Task: estimate the r2SCAN+rVV10 result for HgCdZnSe2Te (Cm, #8).
Answer: volume 28 Å³ per atom

Task: estimate the OFR2 result for Zr2S (P63/mmc) (-0.75% uniaxial strain along [0001]).
Answer: volume 20 Å³ per atom

Task: estimate the PBEsol result for MgTiN2 (Pnma).
Answer: volume 11 Å³ per atom

Task: estimate the SevenNet-0 (machine-learned potential) result for Hg3Cd2SSeTe3 (Cm, #8).
Answer: volume 33 Å³ per atom

Q: What does MACE-MPA-0 (machine-learned potential) give for Pd3CdMgSi (R3m, #160) (+1.6% uniaxial strain along [1-100])?
A: The volume is 17 Å³ per atom.

Task: estimate the r2SCAN result for MgTiF6 (R-3) (remark: doubtful: two programs disagree under PBEsol).
Answer: volume 13 Å³ per atom

Task: estimate the PBEsol result for TaRuPtCu (Pmmm).
Answer: volume 14 Å³ per atom

Task: estimate the MACE-MPA-0 (machine-learned potential) result for Mg6InSn (P-6m2).
Answer: volume 23 Å³ per atom

Task: estimate the HSE06 result for YCu4Zn2 (I4/mmm).
Answer: volume 15 Å³ per atom

Task: estimate the MS2 result for RhIr7 (Fm-3m, #225).
Answer: volume 14 Å³ per atom

Task: estimate the OFR2 result for NiIrW6 (Pm-3, #200).
Answer: volume 15 Å³ per atom

Q: What does PBEsol give for lithium niobate-type TiMgO3?
A: The volume is 10 Å³ per atom.
In experiments on TiMgO3 (R-3), the volume is 10.26 Å³/atom (diffraction).

Q: What does r2SCAN+rVV10 give for γ-Ni2SiO4 (-1.6% biaxial strain in the (110) plane)?
A: The volume is 9 Å³ per atom.
Measurements on unstrained Ni2SiO4 (Fd-3m) find a volume of 9.30 Å³/atom (293 K, diffraction).

Task: estimate the HSE06 result for C15 HfNi2 (Fd-3m).
Answer: volume 14 Å³ per atom
Experiment gives HfNi2 (Fd-3m) a volume of 13.72 Å³/atom (diffraction).

Task: estimate the TM result for MgIr2Ga (P4/mmm).
Answer: volume 14 Å³ per atom

Q: What does PET-OMat-S (machine-learned potential) give for NiLiP (P4/nmm, #129)?
A: The volume is 13 Å³ per atom.